Computed values

As measured, unstrained CdAl2Se4 (I-4) has a band gap of 2.95 eV (single crystal, 295 K, transmittance and reflectance). With PBE0@PBE, we obtain for defect chalcopyrite CdAl$_2$Se$_4$ (I$\bar{4}$) (+0.8% biaxial strain in the (001) plane) a calculated minimum direct energy gap of 3.659 eV. Calculations on Hg3AsSe4I (P63mc) (at 1.5 GPa) with HSE06@PBE yield a calculated minimum direct energy gap of 2.079 eV. Calculations on orthorhombic AuTe2I (Pmma, no. 51) (under uniaxial strain of -2.4% in the [010] direction) with PW91 (remark: doubtful) yield an electronic density of states near the Fermi level (within about 0.2 eV) of 0.104 states/eV per atom. With DFT (PBE), we obtain for SrFeCu9P4 (C2/m) a formation energy of -0.25 eV atom⁻¹. With DFT (PBEsol), we obtain for BaCd$_4$La (F$\bar{4}$3m) (+1.5% uniaxial strain along [001], other dimensions held) a calculated band gap of 0.00 eV. Calculations on AsTaO$_4$ (Cmmm) (at 4.5 GPa) with HSE06@PBE yield a calculated band gap of 1.68 eV. Calculations on Fe$_2$CoNi (P4/mmm) (at 7.5 GPa) with DFT (PBEsol) yield a net spin moment of 1.92 Bohr magnetons per atom. Calculations on CaZn$_2$Sb$_2$ (P$\bar{3}$m1) (-1.5% biaxial strain in the (0001) plane) with PET-MAD-S 1.6 (machine-learned potential) yield a strain energy of 3.967 meV per atom and a half-trace of the in-plane stress tensor (compression negative) of -1.682 GPa. Calculations on Ga$_2$TeSe (P$\bar{6}$m2) with PET-OMAD-S+D3(BJ) (machine-learned potential) yield a lowest zone-center optical phonon frequency (negative if imaginary) of 23.05 1/cm. With PET-MAD-S 1.6+D3(BJ) (machine-learned potential), we obtain for SnSSe (P3m1) (+1.2% uniaxial strain along [1-100]) a mean atomic volume of 24.5 Å³ per atom. Calculations on Pb$_4$Nb$_2$O$_9$ (P$\bar{3}$m1) with r2SCAN meta-GGA yield a harmonic average of the effective mass of holes over crystal directions of 1.538 mₑ. Calculations on SnGe (Imm2) (+2% uniaxial strain along [010], other dimensions held) with r2SCAN meta-GGA yield a mean nearest-neighbour distance of 2.632 angstrom, a shortest bond length from Ge to its first coordination sphere of 2.556 angstrom and a longest Ge bond length in the first coordination shell of 2.681 angstrom. Calculations on SrLaScO$_4$ (I4mm) with DFT (PBEsol) yield a density of 5.577 g/cc, a mean nearest-neighbour distance of 2.134 angstrom, an a of 4.003 angstrom, a unit cell dimension c of 12.47 angstrom and an average distance from the Sr site to its first coordination shell of 2.326 angstrom. Calculations on AlMoN$_2$ (P$\bar{3}$m1) with SCAN (remark: doubtful: it includes the strain energy of another functional's geometry) yield a formation energy of -0.80 eV atom⁻¹. With rev-vdW-DF2, we obtain for MgPb$_3$O$_4$ (I4mm) (+2.25% biaxial strain in the (001) plane) a mean atomic volume of 19.5 Å³ per atom. In experiments on ScN (Fm-3m), the volume is 10.94 Å³/atom (diffraction). Calculations on zincblende ScN with DFT (PBE) yield a mean atomic volume of 14.7 Å³ per atom. With DFT (PBEsol), we obtain for Li$_2$TaNbO$_6$ (R3) a formation energy of -2.73 eV atom⁻¹. Calculations on Pd$_3$HgCd$_3$Sn (Pm) (+2% biaxial strain in the (100) plane) with DFT (PBE) yield a mean atomic volume of 19.6 Å³ per atom. With DFT (PBE), we obtain for ZnLa$_2$P$_2$Te (P$\bar{6}$m2) a harmonic average of the effective mass of holes over crystal directions of 0.494 mₑ, an elastic stiffness c11 of 63.14 GPa, an elastic stiffness c12 of 35.27 GPa, an elastic stiffness c13 of 34.32 GPa and an elastic stiffness c33 of 82.70 GPa. Calculations on C54 TiGe2 (Fddd) with DFT (PBEsol) yield a formation energy of -0.53 eV atom⁻¹. Calculations on CdSnO2 (P4mm) with vdW-DF-cx (remark: doubtful: it relaxed to a cell whose proportions differ from the given one's by over 8%) yield an elastic stiffness c11 of 49.66 GPa, an elastic stiffness c12 of 80.56 GPa, an elastic stiffness c13 of 24.46 GPa, an elastic stiffness c33 of 29.36 GPa and an elastic stiffness c44 of -4.18 GPa. Calculations on Ba$_3$LaPb$_2$ (Immm) with DFT (PBE) (remark: without LO-TO splitting) yield a maximum zone-center phonon frequency (no LO-TO splitting) of 100 1/cm. Calculations on W4N3 (I4/mmm) with LDA (VWN) yield an electronic density of states near the Fermi level (within about 0.2 eV) of 0.686 states/eV per atom. With DFT (PBEsol), we obtain for MgBe$_2$N$_2$ (P$\bar{3}$m1) (remark: without LO-TO splitting) a maximum zone-center phonon frequency (no LO-TO splitting) of 795 1/cm. Experimentally, unstrained HfO2 (phase not stated) has a density of 10 g/cm³. Calculations on cotunnite HfO2 (Pnma) (-1% biaxial strain in the (010) plane) with DFT (PBE) yield an a of 5.498 angstrom, a unit-cell parameter b of 3.361 angstrom, a unit cell dimension c of 6.439 angstrom, a density of 11.75 g/cc, a mean nearest-neighbour distance of 2.129 angstrom and a shortest bond length from Hf to its first coordination sphere of 2.128 angstrom. Calculations on WMoSe$_4$ (P3m1) with SevenNet-0 (machine-learned potential) (remark: doubtful: it includes the strain energy of another functional's geometry) yield a formation energy of -0.65 eV atom⁻¹. With HSE06@PBE, we obtain for a free-standing 2D crystal of In$_2$GaS$_3$ an electron affinity χ of 3.89 eV. Calculations on Cu2AgAl2 (R-3m) with PET-OMat-S (machine-learned potential) yield a modulus of rigidity (Hill average) of 37.67 GPa, a Hill-averaged Young's modulus of 101.5 GPa, an elastic stiffness c11 of 150.5 GPa, an elastic stiffness c12 of 98.60 GPa, an elastic stiffness c13 of 70.79 GPa and an elastic stiffness c33 of 218.6 GPa. Calculations on EuFe6Sn6 (Cmcm) with PBE+U yield a maximum site-projected spin moment of 6.750 μ_B. With DFT (PBE), we obtain for La$_3$Ni$_2$CuZn$_{12}$ (P$\bar{6}$2m) a net spin moment of 0.00 Bohr magnetons per atom. With PBE+D3(BJ), we obtain for SnGeSi2O8 (C2) (-1.6% uniaxial strain along [100]) a calculated band gap of 2.87 eV. Calculations on YAl$_3$N$_4$ (Cmmm) with GW (G₀W₀@PBE) yield a calculated band gap of 2.62 eV.